Simulation summary

- Mo5Ta3 (space group No. 44), (100) in-plane biaxial strain of +2%: EAM (force field) cell volume per atom 16.8 A^3/atom
- Sc2AsSb (space group Imma): MACE-MPA-0 (machine-learned potential) cell volume per atom 23.1 A^3/atom
- tetragonal yttrium orthoniobate (space group No. 88): SevenNet-l3i5 (machine-learned potential) cell volume per atom 12.9 A^3/atom [experiment: YNbO4 (C2/c): volume = 12.22 Å³/atom (diffraction)]
- AuNi2Zr5 (space group No. 115): DFT-r2SCAN cell volume per atom 18.6 A^3/atom